Calculated properties

Crystal, Symmetry, System, Functional, Volume per atom [A^3/atom], lab value
ordered ZnIn0.5Al1.5O4, R-3m, at 12 GPa, r²SCAN, 9.7, -
ordered Sn0.1Ge0.9, Imm2, +0.8% uniaxial strain along [001], LDA, 23.8, -
ordered Hf0.5Zr0.5N, P4/mmm, -, SCAN, 11.7, -
Al2LuScO6, Pmma, at 6 GPa, PET-OMAD-S (machine-learned potential), 9.5, -
alpha-GeSe, Pnma, -, rVV10, 25.0, volume = 22.91 Å³/atom (diffraction)
TaNbW2, P2/m, +1.5% uniaxial strain along [010], PBE, 17.0, -
HFeO2, Pmn21, -, WC, 6.8, HFeO2 (Cmc21): volume = 9.32 Å³/atom (diffraction)
Na4B2O5, C2/c, +1% biaxial strain in the (100) plane, PBE, 12.0, unstrained Na4B2O5 (C2/c): volume = 11.42 Å³/atom (diffraction)
NiMnO2, I41/amd, -, PBEsol, 9.5, -
Ge2Bi2Te5, R3m, +1% biaxial strain in the (0001) plane, LDA, 30.6, -
PtCo3Si4, Amm2, +0.5% biaxial strain in the (010) plane, MACE-MPA-0 (machine-learned potential), 12.0, -
MoSSe, P63mc, -, r²SCAN+D3(BJ)-ATM, 19.4, -
BaHfNi4Al6, P6/mmm, -1.2% biaxial strain in the (0001) plane, SevenNet-0 (machine-learned potential), 16.0, -
AuLaSb2, P4/nmm, -, r²SCAN, 26.5, volume = 25.66 Å³/atom (diffraction)
NbYO4, I-4m2, +1.2% biaxial strain in the (100) plane, MACE-MPA-0 (machine-learned potential), 15.6, unstrained NbYO4 (C2/c): volume = 12.36 Å³/atom (diffraction)
Sn2NiCu2Ag3, Pmm2, -, r²SCAN, 16.3, -
Ru2BiAsO6, R3, at 3 GPa, MACE-MPA-0 (machine-learned potential), 12.3, -
Sn2CuAu, P-3m1, +3% uniaxial strain along [0001], PET-OMAD-S (machine-learned potential), 20.5, -
MgGeN2, R3m, +2% biaxial strain in the (0001) plane, PBE, 12.7, -
Ag2As2S3Te3, Cm, -0.5% biaxial strain in the (001) plane, PBE, 30.5, -
MoW2N3, R32, R32 order with 67% unlike pairs, MACE-MPA-0 (machine-learned potential), 9.8, -
TaPbO3, Pm-3m, at 20 GPa, optB88-vdW, 12.5, -
PtTaSe4, P2/m, -, optB88-vdW, 23.6, -
Ge5C3, Pm, -, PBEsol, 14.2, -